{"formula": "Ba4SiGe3N8", "sg": "P-4", "xc": "HSE06", "calculated band gap [eV]": 3.6}
{"formula": "NpAsS", "sg": "No. 129", "case": "under biaxial strain of +1.5% in the (001) plane", "xc": "HISS", "calculated band gap [eV]": 0.0}
{"formula": "Pb3HgSe2Te2", "sg": "No. 38", "xc": "LDA", "remark": "doubtful: the gap is so narrow that the bands may be crossed or inverted", "calculated band gap [eV]": 0.1}
{"formula": "ZrSiO4", "sg": "R-3m", "experimental value": "ZrSiO4 (amorphous): band gap = 6.0 eV", "xc": "PBE0@PBE", "calculated band gap [eV]": 4.0}
{"formula": "NbSnS2Se2", "sg": "P-3m1", "case": "+1% biaxial strain in the (0001) plane, other dimensions held", "xc": "r2SCAN", "calculated band gap [eV]": 0.0}
{"formula": "Cs4ZnCdSb2H2", "sg": "No. 6", "case": "uniaxially strained by +1% along [001], zero transverse strain", "xc": "HSE06", "calculated band gap [eV]": 1.9}
{"formula": "Cu2ZnVS4", "sg": "No. 121", "xc": "PBEsol+DMFT", "calculated band gap [eV]": 0.0}
{"formula": "Pb2SSe", "sg": "No. 160", "experimental value": "PbS0.5Se0.5 (alloy, Fm-3m): band gap = 0.33 eV (300 K)", "xc": "HSE06", "calculated band gap [eV]": 1.4}
{"formula": "YSc2S3", "sg": "No. 164", "case": "under uniaxial strain of -2% in the [11-20] direction", "xc": "mTASK", "calculated band gap [eV]": 0.0}
{"formula": "Ba2RhPdSn4", "sg": "No. 38", "case": "under biaxial strain of -3% in the (100) plane", "xc": "vdW-DF-C09", "calculated band gap [eV]": 0.0}
{"formula": "TiNiAl", "sg": "No. 194", "xc": "HSE06", "calculated band gap [eV]": 0.0}
{"formula": "LaY2Al3O9", "sg": "No. 8", "xc": "PBE0", "calculated band gap [eV]": 4.5}